1. Zr3PtSe8 (space group P-3m1), at 6 GPa: HSE06+D3(BJ) calculated band gap 0.0 eV
2. 1T-PdSe2 (space group P-3m1), +0.75% shear strain between [0001] and [1-100]: revTPSS calculated band gap 0.0 eV [measured: unstrained PdSe2 (layered pentagonal, Pbca): band gap = 0.49 eV (300 K, photoconductor spectral response)]
3. Hg2MgSe2Te (space group Immm): r2SCAN+rVV10 calculated band gap 0.0 eV
4. Hf2Se3Te (space group P3m1), -0.75% uniaxial strain along [1-100]: SOGGA calculated band gap 0.0 eV
5. SnSi7 (space group Cm), -1.6% biaxial strain in the (001) plane: B3PW91 calculated band gap 1.1 eV
6. Rh2PtInB (space group P4/mmm): LDA calculated band gap 0.0 eV
7. silver gallium telluride (space group I-42d), -2.25% uniaxial strain along [110]: GW (G0W0@HSE06) calculated band gap 1.4 eV [measured: unstrained AgGaTe2 (I-42d): band gap = 1.32 eV]
8. HgTlInSnI4 (space group Cm): LDA calculated band gap 1.3 eV
9. beta-Ga2Se3 (space group Cc), +1.6% biaxial strain in the (001) plane, other dimensions held: PBEsol calculated band gap 1.1 eV [measured: unstrained Ga2Se3 (β, Cc): band gap = 1.98 eV (300 K, indirect, optical absorption)]
10. Tl2ICl (space group Amm2), +0.5% biaxial strain in the (001) plane: RS-DDH calculated band gap 2.6 eV
11. Cu2ZrTe3 (space group C2/m): HSE06 calculated band gap 0.5 eV
12. Ta2W3IrAl2 (space group P4mm): HISS calculated band gap 0.0 eV
13. chalcopyrite copper indium sulfide: vdW-DF3-opt1 calculated band gap 0.0 eV [measured: band gap = 1.53 eV (chalcopyrite, single crystal, 300 K, spectroscopic ellipsometry)]
14. LaS2 (space group C2/m): LDA calculated band gap 1.7 eV
15. Ca4MgS5 (space group Immm): HISS calculated band gap 4.0 eV
16. Ba4ZnIn (space group P4/mmm): HSE06 calculated band gap 0.0 eV
17. Pt8NiPd (space group P4/m): WC calculated band gap 0.0 eV
18. SnGeSe3 (space group P21/c): GW (G0W0@r2SCAN) calculated band gap 1.7 eV
19. OsO4 (space group I-42m), at 6 GPa: HSE06+D3 (remark: doubtful: two programs disagree under rVV10) calculated band gap 4.2 eV
20. SrLiAs (space group P63/mmc): HISS calculated band gap 2.2 eV
21. TiMn2 (space group I4/mmm): r²SCAN calculated band gap 0.0 eV
22. cubic Hf3N4 (space group I-43d): r²SCAN calculated band gap 1.4 eV [measured: band gap = 2.05 eV (soft X-ray absorption and emission spectroscopy)]
23. Fe2P-type Pt2Ge: r²SCAN calculated band gap 0.0 eV
24. Na2Cd2SSe2 (space group C2/m): HSE06 calculated band gap 2.2 eV
25. Na2MgZnAs2 (space group P-4m2): HSE06 calculated band gap 1.4 eV
26. Cu2AlBSe4 (space group I-4): HSE06 calculated band gap 2.7 eV
27. Cu3Sn4 (space group C2/m), +2.25% shear strain between [100] and [010]: HSE12 calculated band gap 0.0 eV
28. PbSn5Te6 (space group C2/m): LDA (remark: doubtful: the gap is so narrow that the bands may be crossed or inverted) calculated band gap 0.1 eV
29. Ag2InSnSb2 (space group Cm): optB88-vdW calculated band gap 0.0 eV
30. InGa6P5As2 (space group R3m), -2.25% uniaxial strain along [11-20], other dimensions held: PBEsol calculated band gap 0.3 eV
31. yttrium orthovanadate (space group P4/nbm): LDA calculated band gap 2.2 eV [measured: YVO4 (I41/amd): band gap = 3.8 eV]
32. MgCd2HgTe4 (space group Pm): HSE06 calculated band gap 1.3 eV